PBEsol+D3 predicts that beta-cristobalite SiO2 (space group I-42d) (+3% uniaxial strain parallel to [100]) has a calculated minimum direct band gap of 5.704 eV. As measured, unstrained SiO2 (P42/mnm) has an optical gap of 8.75 eV (single crystal, 290 K, optical absorption threshold).

HSE06 predicts that KAlO2 (space group P63/mmc) has a calculated minimum direct band gap of 6.399 eV.